Calculated properties

β-V2N [P-31m] by rSCAN → D(E) averaged from about 0.2 eV below to about 0.2 eV above EF 0.524 states/eV per atom
TiNbCuAl5 [P4/mmm] by BEEF-vdW → average volume per atom 15.8 Å³ per atom
rhombohedral LaCaS2 [R-3m] by PBEsol → D(E) averaged from about 0.2 eV below to about 0.2 eV above EF 0.388 states/eV per atom, average Fermi velocity 5.632 10⁵ m/s, Voigt–Reuss–Hill shear modulus 41.71 GPa, Hill-averaged Young's modulus 105.2 GPa, elastic stiffness constant C11 125.5 GPa, elastic stiffness constant C12 38.08 GPa
ZrAgSn [F-43m] by rev-vdW-DF2 → average volume per atom 22.7 Å³ per atom
rhombohedral ordered ZnS0.25Se0.5Te0.25 [R3m] by HISS+SOC → calculated min. direct gap 1.396 eV, orientationally averaged effective hole mass (harmonic average) 0.287 m0
SrLa2InN [P4/mmm] by v2-sregTM → D(E) averaged from about 0.4 eV below to about 0.4 eV above EF 0.604 states/eV per atom
HfTaCu [P4/mmm] by PET-OMat-S (machine-learned potential) → elastic stiffness constant C44 80.59 GPa, Voigt-Reuss-Hill Poisson ratio ν_VRH 0.342, polycrystalline longitudinal elastic wave velocity vl 3.981 km s⁻¹, S-wave velocity of the polycrystalline material 1.953 km s⁻¹, Debye characteristic temperature from elastic data 251.4 K
tetragonal ZnAuCa4 [P4/mmm] by MS2 (remark: doubtful: it includes the strain energy of another functional's geometry) → enthalpy of formation -0.30 eV atom⁻¹
hexagonal Pt [P63/mmc] by HSE06 → D(E) averaged from about 0.2 eV below to about 0.2 eV above EF 1.225 states/eV per atom, average Fermi velocity 4.580 10⁵ m/s
tetragonal CdRb2Cl4 [I4/mmm] by PET-MAD-S 1.6 (machine-learned potential) → enthalpy of formation -1.91 eV atom⁻¹
rhombohedral NaClF6 [R-3] by r2SCAN → softest optical mode frequency at q = 0 (negative if unstable) -62.58 cm⁻¹, average high-frequency dielectric constant 2.620, long-wavelength refractive index n∞ averaged over polarisation directions 1.619, birefringence Δn (ne − no) 0.054
tetragonal PtCaSiGe2 [I4mm], ε_biax = +1.2% in the (110) plane by HISS → calculated E_gap 0.00 eV
orthorhombic ordered CoNiAs0.5P0.5 [Imma] by vdW-DF2 (remark: doubtful: the average over energy may be far from the value at the Fermi level itself, and can even change the other way) → D(E) averaged from about 0.4 eV below to about 0.4 eV above EF 0.615 states/eV per atom
alpha-quartz GeO2 [P3221] by PET-OMAD-S (machine-learned potential) → average volume per atom 13.6 Å³ per atom [experiment: volume 13.54 Å³/atom (298 K, diffraction)]
rhombohedral AlZnScO4 [R3m] by DD-RSH-CAM → calculated min. direct gap 6.643 eV
orthorhombic Ir5Mo [Cmmm], at 8 GPa by PBEsol → softest optical mode frequency at q = 0 (negative if unstable) 115.8 cm⁻¹
TaIr [P4/mmm] by SevenNet-l3i5 (machine-learned potential) → Voigt–Reuss–Hill shear modulus 62.06 GPa, Hill-averaged Young's modulus 173.7 GPa, elastic stiffness constant C11 353.6 GPa, elastic stiffness constant C12 250.7 GPa, elastic stiffness constant C13 255.0 GPa, elastic stiffness constant C33 353.2 GPa
NbSiAs [P4/nmm] by MACE-MPA-0 (machine-learned potential) → average volume per atom 16.4 Å³ per atom [experiment: volume 16.04 Å³/atom (diffraction)]
HfSnS4 [Cm] by HSE06+D3(BJ) → average volume per atom 21.7 Å³ per atom
monoclinic Bi6La3SbAs2 [C2/m] by PET-OMat-S (machine-learned potential) (remark: doubtful: it relaxed to a cell whose proportions differ from the given one's by over 8%; without LO-TO splitting) → top zone-centre optical mode 140 cm⁻¹
Ta2Pb [I4/mmm], -1.2% biaxial strain in the (110) plane by MS2 → calculated E_gap 0.00 eV
YNiC2 [Amm2] by revTPSS → D(E) averaged from about 0.2 eV below to about 0.2 eV above EF 0.317 states/eV per atom, average Fermi velocity 3.576 10⁵ m/s
hexagonal Zr2N2Se [P63/mmc], ε_biax = +0.5% in the (0001) plane by HSE06 → calculated E_gap 1.15 eV
wurtzite BP, ε_biax = +1.5% in the (10-10) plane by r2SCAN+D3(BJ) → average volume per atom 11.8 Å³ per atom [experiment: unstrained BP (F-43m): volume 11.68 Å³/atom (diffraction)]
tetragonal InK3I4 [I4/mmm], ε = +3% along [100], all other strain components zero by LDA → strain-induced change in total energy 4.298 meV atom⁻¹, uniaxial normal stress (compression negative) 1.081 GPa
monoclinic AlZn2 [C2/m] by PBEsol → average volume per atom 15.0 Å³ per atom
orthorhombic Ni5Ta [Cmmm] by vdW-DF-C09 → D(E) averaged from about 0.2 eV below to about 0.2 eV above EF 0.822 states/eV per atom
hexagonal Ga2ZnCuBa2 [P-6m2] by PET-OMAD-S (machine-learned potential) → enthalpy of formation -0.25 eV atom⁻¹
BiTlF6 [R-3] by r2SCAN (remark: doubtful: it relaxed to a cell whose proportions differ from the given one's by over 8%) → calculated E_gap 2.99 eV
rhombohedral AgGePSe [R3m] by HSE12s → average volume per atom 23.0 Å³ per atom
trigonal SnSTe [P-3m1] by HSE06 → D(E) averaged from about 0.2 eV below to about 0.2 eV above EF 0.191 states/eV per atom
trigonal CdGeTeO6 [P312] by PBEsol → elastic stiffness constant C33 145.4 GPa, elastic stiffness constant C44 37.56 GPa, Voigt-Reuss-Hill Poisson ratio ν_VRH 0.315, polycrystalline longitudinal elastic wave velocity vl 5.694 km s⁻¹, S-wave velocity of the polycrystalline material 2.961 km s⁻¹, Debye characteristic temperature from elastic data 431.1 K